DFT results

| compound | symmetry | case | theory | remark | electron affinity (EA) [eV] | experiment |
|---|---|---|---|---|---|---|
| zinc-blende CdS | F-43m | (110) surface, 10.3 Å film | HSE06 | - | 3.9 | CdS (P63mc): electron affinity 4.8 eV (single crystal, photoemission) |
| YLuO3 | P3m1 | (11-20) surface, 3.6 Å film | HSE06@PBE | - | 1.7 | - |
| HfS2 | - | atomically thin sheet | PBEsol | - | 5.2 | - |
| (11-20) α-LiGaO2 surface | R-3m | 5.8 Å film | PBE | - | 3.4 | - |
| 2H-SnS2 | - | atomically thin sheet, 4 layers | r2SCAN+D3(BJ) | - | 5.2 | SnS2 (P-3m1): electron affinity 4.16 eV (single crystal, 300 K, slight surface contamination, possible band bending, XPS and IPES) |
| (1 1 0) tetragonal ScInN2 surface | P4/mmm | 4.5 Å film | PBE | - | 3.7 | - |
| InGaNAs | - | (11-20) surface slab, about 7 Å thick (on the ordered crystal's own axes), with Sb for the outermost As | LDA | - | 4.4 | - |
| (1 0 0) orthorhombic Cd4ZnTe5 surface | Imm2 | 4.6 Å film | HSE06@PBE | - | 3.2 | - |
| HfO2 | - | (100) surface slab, about 8 Å thick | PBEsol | - | 3.2 | - |
| (11-20) rhombohedral BePdF6 surface | R-3 | 7.2 Å film | PBE | - | 9.3 | - |
| Ca2SbCl | P3m1 | (11-20) surface, 9.2 Å film | LDA | - | 3.1 | - |
| zinc-blende MgSe | F-43m | (110) surface, 10.5 Å film | PBEsol | - | 3.5 | - |
| (1 1 1) vacancy-ordered double perovskite Rb2SnBr6 surface | - | 12.3 Å film | HSE06@PBE | - | 4.6 | - |
| Sc2SeTe2 | - | atomically thin sheet | HSE03 | - | 4.4 | - |
| (0 1 0) monoclinic B3AlP2As2 surface | Cm | 6.8 Å film | PBE | - | 4.8 | - |
| SnGeSb4Te4Se4 | - | sheet | r2SCAN | - | 4.6 | - |
| wurtzite HgTe | P63mc | (11-20) surface, 11.5 Å film | PBEsol | - | 4.3 | HgTe (F-43m): electron affinity 5.5 eV |
| (11-20) rhombohedral Sn2SeTe surface | R-3m | 8.7 Å film | revTPSS | - | 4.0 | - |
| 3R-WS2 | R3m | sheet, 1 layer | HSE06 | - | 3.6 | - |
| rhombohedral Zr2N2ClBr | R3m | atomically thin sheet, 1 layer | PBE+D3(BJ) | doubtful | 4.5 | - |
| stishovite (SiO2) | - | (1 1 0) surface plane, 5.9 Å film | PBE | - | 3.9 | SiO2 (phase not stated): electron affinity 0.9 eV |
| SnO2 | - | (110) surface slab, about 7 Å thick, with Hf for the outermost Sn | HSEsol | - | 4.2 | - |
| beta-Si3N4 | P63/m | (0001) surface, 4.4 Å film | HSE06@PBE | - | 4.1 | Si3N4 (amorphous): electron affinity 2.1 eV |
| (1 0 0) orthorhombic In4GaSb5 surface | Imm2 | 4.6 Å film | PW91 | - | 3.6 | - |